Simulation summary

1. BaGaH5 (space group F-43m): r²SCAN volume 12 Å³/atom
2. BaNa6Cl8 (space group Fm-3m, #225): r2SCAN+rVV10 volume 25 Å³/atom
3. LaPaN2Se (space group P4mm): r2SCAN+rVV10 volume 22 Å³/atom
4. WCu2Te4 (space group P-42m, #111): r2SCAN+rVV10 volume 28 Å³/atom
5. La3B2N3 (space group P2/m, #10): r²SCAN volume 16 Å³/atom
6. KCs2Sb (space group F-43m, #216): r2SCAN+rVV10 volume 43 Å³/atom
7. GaAu2Sr2Si (space group P-6m2, #187): r²SCAN volume 25 Å³/atom
8. Y2MgPd2 (space group P4/mbm): r²SCAN volume 22 Å³/atom
9. K2Be(CO3)2 (space group C2): r²SCAN volume 14 Å³/atom
10. Rb2TiBr6 (space group Fm-3m): r2SCAN+rVV10 volume 31 Å³/atom
11. B1 LaAs: r²SCAN volume 30 Å³/atom [lab value: volume = 28.72 Å³/atom (diffraction)]
12. In2PdNa (space group P4/mmm, #123): r2SCAN+rVV10 volume 20 Å³/atom
13. SrI2O6 (space group P-3, #147): r2SCAN+rVV10 volume 16 Å³/atom [lab value: SrI2O6 (P-1): volume = 16.06 Å³/atom (296 K, diffraction)]
14. TaTiNdO6 (space group Pmc21, #26): r²SCAN volume 12 Å³/atom
15. Ti5B4N3 (space group P-3m1): PBE volume 9 Å³/atom
16. CaPt2Zn3 (space group P6/mmm): r²SCAN volume 17 Å³/atom
17. Ru2CsP2 (space group I4/mmm, #139): r²SCAN volume 23 Å³/atom
18. HgTl2Br4 (space group Pbam, #55): r2SCAN+rVV10 volume 33 Å³/atom
19. ZnBe2P2 (space group R3m, #160): PBEsol volume 15 Å³/atom
20. PdSe2 (space group P21/c, #14): r2SCAN+rVV10 volume 22 Å³/atom [lab value: PdSe2 (Pbca): volume = 21.20 Å³/atom (diffraction)]
21. Li2HgI4 (space group Pm): r²SCAN volume 37 Å³/atom
22. Sn3Pr (space group Pm-3m, #221): PBEsol volume 26 Å³/atom [lab value: volume = 26.22 Å³/atom (diffraction)]
23. V2Th3N6 (space group I4/mmm, #139): r²SCAN volume 13 Å³/atom
24. Ru2LaP2 (space group I4/mmm, #139): r²SCAN volume 18 Å³/atom